{"compound": "potassium thulium sulfide KTmS2", "space_group": "R-3m, rhombohedral", "method": "DFT-HSE06", "density [g cm⁻³]": 4.49, "E_compound − E_competing phases [meV atom⁻¹]": -199}
{"compound": "ScSiTe3", "space_group": "R-3, rhombohedral", "method": "vdW-DF3-opt2", "theoretical electronic band gap [eV]": 0.54}
{"compound": "D03 Fe3Ga", "space_group": "Fm-3m, cubic", "method": "DFT-PBE", "density [g cm⁻³]": 8.25, "E_compound − E_competing phases [meV atom⁻¹]": 39, "cohesive energy (E_coh) [eV per atom]": 4.43, "total DOS at the Fermi energy [per eV per atom]": 0.86}
{"compound": "BeF2", "space_group": "P6222", "method": "DFT-r2SCAN", "mean atomic volume [Å3/atom]": 12.1, "lab value": "volume = 12.43 Å³/atom (diffraction)"}
{"compound": "magnesium copper phosphide MgCuP", "space_group": "F-43m, cubic", "method": "DFT-r2SCAN", "density [g cm⁻³]": 4.05, "E_compound − E_competing phases [meV atom⁻¹]": 57, "cohesive energy (E_coh) [eV per atom]": 3.45}
{"compound": "lithium calcium vanadium nitride Li3CaVN3", "space_group": "R-3, rhombohedral", "method": "r2SCAN+rVV10", "ΔEf [eV per atom]": -1.07}
{"compound": "Cu3MnRu4O12", "space_group": "Im-3", "method": "DFT-r2SCAN", "net magnetic moment μ [μ_B/atom]": 0.50}
{"compound": "Cu6TaNbSe8", "space_group": "F-43m", "method": "DFT-r2SCAN", "ΔEf [eV per atom]": -0.60}
{"compound": "barium arsenide Ba2As", "space_group": "P-3m1, trigonal", "method": "r2SCAN+rVV10", "ΔEf [eV per atom]": -1.07}
{"compound": "UCo2BeSi", "space_group": "P4/nmm", "method": "DFT-r2SCAN", "bulk modulus K [GPa]": 147}
{"compound": "potassium palladium tantalum selenide KPdTaSe3", "space_group": "Cmcm, orthorhombic", "method": "optB86b-vdW", "ΔEf [eV per atom]": -0.77}
{"compound": "cesium indium phosphide CsInP2", "space_group": "P-42_1m, tetragonal", "method": "r2SCAN+rVV10", "density [g cm⁻³]": 4.12, "E_compound − E_competing phases [meV atom⁻¹]": 21, "cohesive energy (E_coh) [eV per atom]": 3.12}